{"compound": "CuPt-ordered GaAlAs2", "method": "r2SCAN", "calculated minimum direct energy gap [eV]": 1.327}
{"compound": "YAl2N3", "space_group": "Cm", "method": "PET-OMat-S (machine-learned potential)", "cell volume per atom [Å³/atom]": 13.0}
{"compound": "Cd5HgZn2Se8", "space_group": "P3m1", "system": "-2% uniaxial strain along [0001]", "method": "Stillinger-Weber (force field)", "total energy per atom referenced to zero strain [meV atom⁻¹]": 2.659, "applied uniaxial stress (σ > 0 for tension) [GPa]": -1.615}
{"compound": "magnesium scandium sulfide thiospinel", "system": "relaxed from Fd-3m", "method": "HSE06", "calculated bandgap [eV]": 2.62, "measured": "band gap 3.0 eV (powder, 300 K, optical)"}
{"compound": "Ge1 Si3", "space_group": "P3m1", "system": "external pressure of 2 GPa", "method": "TPSS", "electron band mass [m_e]": 0.27}
{"compound": "Cu3 P1 Te4", "space_group": "I-42m", "system": "-2% biaxial strain parallel to (100)", "method": "WC", "average DOS within approximately ±0.2 eV of the Fermi level [states/eV per atom]": 0.234}
{"compound": "rhombohedral BaTiO3", "space_group": "R3m", "system": "-1.5% uniaxial strain along [0001]", "method": "SevenNet-0 (machine-learned potential)", "total energy per atom referenced to zero strain [meV atom⁻¹]": 1.823, "applied uniaxial stress (σ > 0 for tension) [GPa]": -2.939}
{"compound": "N1 Pt3", "space_group": "P6_322", "method": "r2SCAN", "average DOS within approximately ±0.2 eV of the Fermi level [states/eV per atom]": 0.422}
{"compound": "Ir1 Zr2", "space_group": "I4/mcm", "system": "-0.5% biaxial strain parallel to (001)", "method": "r2SCAN", "cell volume per atom [Å³/atom]": 20.3}
{"compound": "Mo2AuGa", "space_group": "P4/mmm", "method": "vdW-DF-cx", "remark": "doubtful: it includes the strain energy of another functional's geometry", "formation energy from the elements [eV atom⁻¹]": 0.16}
{"compound": "F1 I1 Pb1", "system": "nanosheet, in-plane strain: +0.75%, biaxial", "method": "vdW-DF-cx", "lowest zone-center optical phonon frequency (negative if imaginary) [cm-1]": 42.96}
{"compound": "Cd7 S4 Te4 Zn1", "space_group": "R3m", "system": "[0001] axis strained uniaxially by +2%", "method": "PBEsol", "cell volume per atom [Å³/atom]": 28.7}
{"compound": "In2 S1 Te1", "space_group": "R-3m", "system": "external pressure of 0.5 GPa", "method": "PBEsol", "a [Å]": 4.157, "c-axis lattice parameter [Å]": 19.98, "ρ [g/cm^3]": 6.485, "mean distance to the closest neighbouring atom [Å]": 2.873, "minimum first-shell distance around Te [Å]": 3.028, "longest Te–neighbour distance in the first coordination sphere [Å]": 3.028}
{"compound": "MgI2O6", "space_group": "P3", "system": "+0.8% biaxial strain in the (0001) plane", "method": "PET-OMAD-S+D3(BJ) (machine-learned potential)", "remark": "doubtful: it relaxed to a cell whose proportions differ from the given one's by over 8%", "total energy per atom referenced to zero strain [meV atom⁻¹]": 0.537, "average in-plane stress (tensile positive) [GPa]": 0.959}
{"compound": "K2 Nb1 O6 Ta1", "space_group": "Fm-3m", "method": "PBE", "Voigt–Reuss–Hill shear modulus [GPa]": 119.6, "isotropic Young's modulus in the Voigt–Reuss–Hill (VRH) scheme [GPa]": 294.1, "elastic stiffness constant C11 [GPa]": 394.9, "elastic stiffness constant C12 [GPa]": 74.17, "elastic stiffness constant C44 [GPa]": 98.13}
{"compound": "TlI (thallium(I) iodide)", "space_group": "Fm-3m", "method": "rSCAN", "calculated minimum direct energy gap [eV]": 2.251, "measured": "TlI (Cmcm): band gap 2.79 eV"}